Computed values

| Formula | Symmetry | System | Method | Remark | Result | measured |
|---|---|---|---|---|---|---|
| NbNi2Al | P63/mmc | neutral aluminum vacancy, supercell size: 32 atoms, reference: pure elements | MS0 | doubtful: it includes the strain energy of another functional's geometry | defect formation enthalpy ΔHf 3.58 eV | - |
| BN | P-6m2 | - | DD-r2SCANH | - | calculated energy gap 6.66 eV | optical gap = 6.04 eV (deep-UV cryogenic micro-photoluminescence of the exciton) |
| Ca3Cu2Zn2P4 | P-3m1 | neutral zinc-on-phosphorus antisite (4-fold site), supercell of 44 atoms | N12-SX | doubtful | total magnetization of the cell 0.498 Bohr magnetons; maximum site-projected spin moment 0.027 Bohr magnetons | - |
| In2HfSe3 | P21/m | neutral hafnium vacancy, supercell size: 48 atoms, reference: pure elements | rVV10 | - | defect formation enthalpy ΔHf 4.02 eV | - |
| PtPd3Ni4 | I4/mmm | - | DFT-r2SCAN | - | cell length a 3.816 Å; unit-cell edge length c 14.23 Å; D_calc 12.01 g/cm^3; mean nearest-neighbour distance 2.605 Å; shortest interatomic distance d_min 2.605 Å | - |
| VPd4Cu3 | Pmma | vanadium-site chromium, on 1 of 4 sublattice sites | DFT-PBEsol | doubtful | substitution energy E_sub 0.64 eV | - |
| Ca3Mg2Ag | P4/mmm | (110) facet, film 5.2 angstroms in thickness | DFT-HSE06 | - | WF 2.83 eV | - |
| CaIr2In7 | I4/mmm | - | MS0 | - | DOS within ~0.2 eV of EF 0.537 states/eV per atom | - |
| TiTa5W6 | C2/m | - | DFT-r2SCAN | - | DOS within ~0.4 eV of EF 0.865 states/eV per atom | - |
| NpTe | Fm-3m | (110) facet, film 4.3 angstroms in thickness | DFT-PBEsol | - | mean nearest-neighbour distance 3.028 Å; film thickness t from the outermost nuclear positions 3.125 Å; shortest interatomic distance d_min 3.028 Å | - |
| Ag2Al | Fmmm | - | WC | - | calculated energy gap 0.00 eV | - |
| In5AlAs6 | C2 | neutral indium vacancy (site 1 of 5), supercell of 36 atoms | r2SCAN+D4 | - | calculated widest gap in the density of states around EF 0.490 eV; calculated energy of the lowest unoccupied state relative to the highest occupied state 0.000 eV | - |
| MgTa2Pd9 | P4/mmm | tantalum-site niobium, on 1 of 8 sublattice sites | DFT-r2SCAN | - | cell length a 3.930 Å; unit-cell edge length c 11.81 Å; ⟨dNN⟩ (dopant site, 12-fold coordination) 2.773 Å; relative variation of the volume per atom 0.035 % | - |
| La6As2SbP3 | C2/m | - | MACE-MPA-0 (machine-learned potential) | - | K0 63 GPa | - |
| NiZnAs | P4/nmm | (001) facet, film 5.5 angstroms in thickness | DFT-PBEsol | - | WF 4.68 eV | - |
| K2IrO4 | C2/m | - | DFT-r2SCAN | - | net magnetization 0.14 μB/atom | - |
| Ba2Pt3Ga | Pmm2 | neutral Ba vacancy (next to 4 Ga and 8 Pt), 24-atom cell, from the pure elements | DFT-PBEsol | - | defect formation enthalpy ΔHf 3.75 eV | - |
| BSe | Fmm2 | isolated sheet, thickness of 2 layers | HISS | doubtful | effective mass of electrons 0.28 m0 | - |
| CoPtPdNi | I-4m2 | (100) surface, 5.6 Å film | BLYP | - | net magnetization 0.90 μB/atom | - |
| CuGaO2 | Cmcm | - | DFT-PBEsol | - | effective mass of electrons 0.47 m0 | - |
| ordered Hf0.5Ti0.5GeO4 | Imm2 | - | DFT-HSE06 | - | calculated energy gap 3.46 eV | - |
| ordered PbSe0.375Te0.25S0.375 | P2/m | - | DFT-r2SCAN | - | effective mass of electrons 0.18 m0 | - |
| Pt3Sn2 | Pnma | (001) surface, 8.8 Å film | DFT-r2SCAN | - | mean nearest-neighbour distance 2.681 Å; film thickness t from the outermost nuclear positions 6.990 Å; shortest interatomic distance d_min 2.590 Å | - |
| BaRh2P2 | I4/mmm | - | DFT (LDA) | - | DOS within ~0.4 eV of EF 0.678 states/eV per atom | - |
| TiAg2 | P6/mmm | (10-11) facet, film 6.7 angstroms in thickness | HISS | - | DOS within ~0.2 eV of EF 0.604 states/eV per atom | - |
| Po2Bi2S | R-3m | sheet, 2 layers | SG4 | - | harmonic mean of the directional hole effective masses 0.211 m0 | - |
| PtPdSe4 | C2/m | - | DFT (LDA) | doubtful: it includes the strain energy of another functional's geometry | ΔHf -0.31 eV per atom | - |
| W3SnS4Se4 | Pm | neutral selenium vacancy (site 1 of 4), supercell of 24 atoms | DFT-r2SCAN | - | DOS within ~0.4 eV of EF 0.171 states/eV per atom | - |
| Ta2Mo3 | P4/mmm | - | DFT-HSE06 | - | DOS within ~0.2 eV of EF 0.468 states/eV per atom | - |
| SrAg2SeTe | P3m1 | neutral strontium vacancy, supercell of 30 atoms | DFT-PBEsol | doubtful | total magnetization of the cell 0.028 Bohr magnetons | - |
| Na4MoN2S2 | P-1 | - | DFT-r2SCAN | - | calculated energy gap 2.27 eV | - |
| TaRh2 | P63/mmc | neutral rhodium vacancy (14-fold site), supercell of 36 atoms | DFT-PBEsol | - | DOS within ~0.4 eV of EF 0.670 states/eV per atom | - |